LDA run on YAlN2 (P3m1) finished: calculated smallest direct gap = 2.560 eV
HSE06@PBE run on GeSi₃O₈ (C2, No. 5), (001)-plane biaxial strain: -2% finished: calculated smallest direct gap = 6.581 eV
PBEsol+D3(BJ) run on InSe, free-standing 2D crystal finished: calculated smallest direct gap = 1.945 eV
PBEsol run on SnSi₇C₈ (Cm, No. 8), [001]–[010] shear strain: +3% finished: calculated smallest direct gap = 1.540 eV
PBEsol run on ZrSn₃O₈ (P4̄m2, No. 115), in the ZrTi₃O₈ lattice finished: calculated smallest direct gap = 3.277 eV
GLLB-SC run on hexagonal GeSb₄Te₇ (P3̄m1, No. 164), under biaxial strain of +2% in the (0001) plane, other dimensions fixed finished: calculated smallest direct gap = 0.412 eV
PBEsol run on WMoO₆ (P4cc, No. 103), (001)-plane biaxial strain: -0.8% finished: calculated smallest direct gap = 0.888 eV
LDA run on W₃MoS₈ (P6̄m2, No. 187), (0001)-plane biaxial strain: -1.5% finished: calculated smallest direct gap = 1.685 eV [experiment: Mo0.25W0.75S2 (alloy, P63/mmc): band gap = 2.27 eV (1 layer, 300 K, scanning tunnelling spectroscopy)]
HSE06 run on ZnLu₂S₄, free-standing 2D crystal finished: calculated smallest direct gap = 0.648 eV
LDA (VWN) run on BaAlSiH (P3m1), +0.5% biaxial strain in the (0001) plane finished: calculated smallest direct gap = 1.110 eV
AM05 run on MgCd₂ZnO₄ (P3m1, No. 156), (112̄0)-plane biaxial strain: -1.5% finished: calculated smallest direct gap = 0.395 eV
HSE06 run on PtPF (P3m1, No. 156), external pressure of 2 GPa finished: calculated smallest direct gap = 2.274 eV
optB88-vdW run on PbSe, free-standing 2D crystal, -1.2% equibiaxial in-plane strain finished: calculated smallest direct gap = 1.375 eV
HSE06@PBE run on Ga₃AlAs₄ (Pmm2, No. 25), under biaxial strain of +2% in the (100) plane, other dimensions fixed finished: calculated smallest direct gap = 1.164 eV [experiment: Ga0.75Al0.25As (alloy, F-43m): band gap = 1.81 eV (film, 300 K, direct, reflectivity)]
HSE06@PBE run on RbKMg₂F₆ (Fm3̄m, No. 225) finished: calculated smallest direct gap = 9.131 eV
HSE06@PBE run on K₂SnAs₂ (Ibam, No. 72) finished: calculated smallest direct gap = 1.696 eV
revPBE+D3(BJ) run on GeSiO₄ (I4₁md, No. 109) finished: calculated smallest direct gap = 3.180 eV
GW (G0W0 from PBEsol) run on InAl₂PAs₂ (I4̄m2, No. 119), external pressure of 2 GPa finished: calculated smallest direct gap = 1.967 eV
r2SCAN run on wurtzite ZnO (P63mc) finished: calculated smallest direct gap = 1.222 eV [experiment: band gap = 3.37 eV (powder, 10 K, photoluminescence)]
LDA run on La₂GeI₂ (R3̄m, No. 166) finished: calculated smallest direct gap = 0.325 eV
r²SCAN+rVV10 run on In2ScAlN4 (Cm), +1% uniaxial strain along [100] finished: calculated smallest direct gap = 1.762 eV
PBE run on rhombohedral BaTiO₃, [0001]–[112̄0] shear strain: +1.5% finished: calculated smallest direct gap = 3.023 eV [experiment: unstrained BaTiO3 (P4mm): smallest direct gap = 3.05 eV (298 K, optical absorption)]
HSE06@PBE run on HfZrO4 (Pc), +0.5% biaxial strain in the (001) plane finished: calculated smallest direct gap = 6.215 eV
PW91 run on GaAs (F4̄3m, No. 216), in the GaP lattice finished: calculated smallest direct gap = 1.380 eV [experiment: unstrained GaAs (F-43m): band gap = 1.42 eV (300 K, bulk)]